Simulation summary

thallium manganese fluoride TlMnF6 [P-1, no. 2] / G0W0 from HSE06 / minimum spin-conserving direct band gap (HSE06+G0W0) 5.11 eV / energy separation between spin-up and spin-down conduction band minima from one-shot GW on HSE06 0.00 eV / G0W0 quasiparticle band gap with an HSE06 starting point 5.07 eV / valence band edge spin splitting (HSE06+G0W0) 0.00 eV
magnesium iron oxide Mg3FeO4 [C2/m, no. 12] / G0W0 from HSE06 / minimum spin-conserving direct band gap (HSE06+G0W0) 4.01 eV / energy separation between spin-up and spin-down conduction band minima from one-shot GW on HSE06 0.00 eV / G0W0 quasiparticle band gap with an HSE06 starting point 3.81 eV / valence band edge spin splitting (HSE06+G0W0) 0.00 eV
GeVO4 [I4_1md, no. 109] / G0W0 from HSE06 / minimum spin-conserving direct band gap (HSE06+G0W0) 3.18 eV / energy separation between spin-up and spin-down conduction band minima from one-shot GW on HSE06 0.00 eV / G0W0 quasiparticle band gap with an HSE06 starting point 3.14 eV / valence band edge spin splitting (HSE06+G0W0) 0.00 eV
magnesium vanadium oxide MgV2O4 [I4_1/a, no. 88] / G0W0 from HSE06 / minimum spin-conserving direct band gap (HSE06+G0W0) 3.39 eV / energy separation between spin-up and spin-down conduction band minima from one-shot GW on HSE06 0.00 eV / G0W0 quasiparticle band gap with an HSE06 starting point 3.25 eV / valence band edge spin splitting (HSE06+G0W0) 0.00 eV
yttrium molybdenum oxide Y5Mo2O12 [C2, no. 5] / G0W0 from HSE06 / minimum spin-conserving direct band gap (HSE06+G0W0) 1.89 eV / energy separation between spin-up and spin-down conduction band minima from one-shot GW on HSE06 0.15 eV / G0W0 quasiparticle band gap with an HSE06 starting point 1.87 eV / valence band edge spin splitting (HSE06+G0W0) 1.25 eV
TaMoO5 [C2/c] / G0W0 from HSE06 / minimum spin-conserving direct band gap (HSE06+G0W0) 1.82 eV / energy separation between spin-up and spin-down conduction band minima from one-shot GW on HSE06 0.29 eV / G0W0 quasiparticle band gap with an HSE06 starting point 1.76 eV / valence band edge spin splitting (HSE06+G0W0) 1.35 eV
MgMnTi2O6 [R3] / G0W0 from HSE06 / minimum spin-conserving direct band gap (HSE06+G0W0) 4.28 eV / energy separation between spin-up and spin-down conduction band minima from one-shot GW on HSE06 0.00 eV / G0W0 quasiparticle band gap with an HSE06 starting point 4.25 eV / valence band edge spin splitting (HSE06+G0W0) 0.00 eV
iron oxide Fe9O10 [P-1, no. 2] / G0W0 from HSE06 / minimum spin-conserving direct band gap (HSE06+G0W0) 1.67 eV / energy separation between spin-up and spin-down conduction band minima from one-shot GW on HSE06 0.91 eV / G0W0 quasiparticle band gap with an HSE06 starting point 1.62 eV / valence band edge spin splitting (HSE06+G0W0) 0.13 eV
V4O7F5 [P1] / G0W0 from HSE06 / minimum spin-conserving direct band gap (HSE06+G0W0) 2.95 eV / energy separation between spin-up and spin-down conduction band minima from one-shot GW on HSE06 0.00 eV / G0W0 quasiparticle band gap with an HSE06 starting point 2.93 eV / valence band edge spin splitting (HSE06+G0W0) 0.00 eV
magnesium iron oxide Mg2FeO4 [Cmmm, no. 65] / G0W0 from HSE06 / minimum spin-conserving direct band gap (HSE06+G0W0) 3.44 eV / energy separation between spin-up and spin-down conduction band minima from one-shot GW on HSE06 0.00 eV / G0W0 quasiparticle band gap with an HSE06 starting point 3.38 eV / valence band edge spin splitting (HSE06+G0W0) 0.00 eV
Ti2O3 [C2/c] / G0W0 from HSE06 / minimum spin-conserving direct band gap (HSE06+G0W0) 1.96 eV / energy separation between spin-up and spin-down conduction band minima from one-shot GW on HSE06 0.00 eV / G0W0 quasiparticle band gap with an HSE06 starting point 1.94 eV / valence band edge spin splitting (HSE06+G0W0) 0.00 eV [measured: Ti2O3 (corundum, R-3c): band gap 0.1 eV (earlier experiment)]
AgMnF6 [P-1] / G0W0 from HSE06 / minimum spin-conserving direct band gap (HSE06+G0W0) 4.25 eV / energy separation between spin-up and spin-down conduction band minima from one-shot GW on HSE06 2.30 eV / G0W0 quasiparticle band gap with an HSE06 starting point 4.18 eV / valence band edge spin splitting (HSE06+G0W0) 0.22 eV
ZnVP2S6 [C2] / G0W0 from HSE06 / minimum spin-conserving direct band gap (HSE06+G0W0) 3.03 eV / energy separation between spin-up and spin-down conduction band minima from one-shot GW on HSE06 0.00 eV / G0W0 quasiparticle band gap with an HSE06 starting point 2.97 eV / valence band edge spin splitting (HSE06+G0W0) 0.00 eV
CuV2O6 [P-1] / G0W0 from HSE06 / minimum spin-conserving direct band gap (HSE06+G0W0) 4.38 eV / energy separation between spin-up and spin-down conduction band minima from one-shot GW on HSE06 0.38 eV / G0W0 quasiparticle band gap with an HSE06 starting point 4.04 eV / valence band edge spin splitting (HSE06+G0W0) 0.30 eV
manganese iron molybdenum oxide Mn2FeMoO6 [P1, no. 1] / G0W0 from HSE06 / minimum spin-conserving direct band gap (HSE06+G0W0) 1.60 eV / energy separation between spin-up and spin-down conduction band minima from one-shot GW on HSE06 0.71 eV / G0W0 quasiparticle band gap with an HSE06 starting point 1.53 eV / valence band edge spin splitting (HSE06+G0W0) 0.93 eV
calcium vanadium oxide CaV3O5 [P2_1/m, no. 11] / G0W0 from HSE06 / minimum spin-conserving direct band gap (HSE06+G0W0) 1.21 eV / energy separation between spin-up and spin-down conduction band minima from one-shot GW on HSE06 0.00 eV / G0W0 quasiparticle band gap with an HSE06 starting point 1.21 eV / valence band edge spin splitting (HSE06+G0W0) 0.00 eV
post-perovskite Fe2O3 [Cmcm] / G0W0 from HSE06 / minimum spin-conserving direct band gap (HSE06+G0W0) 2.84 eV / energy separation between spin-up and spin-down conduction band minima from one-shot GW on HSE06 0.24 eV / G0W0 quasiparticle band gap with an HSE06 starting point 2.63 eV / valence band edge spin splitting (HSE06+G0W0) 0.38 eV [measured: Fe2O3 (hematite (corundum type), R-3c): band gap 2.0 eV (literature experiment)]
magnesium vanadium oxide MgV4O10 [P-1, no. 2] / G0W0 from HSE06 / minimum spin-conserving direct band gap (HSE06+G0W0) 2.99 eV / energy separation between spin-up and spin-down conduction band minima from one-shot GW on HSE06 0.37 eV / G0W0 quasiparticle band gap with an HSE06 starting point 2.89 eV / valence band edge spin splitting (HSE06+G0W0) 1.69 eV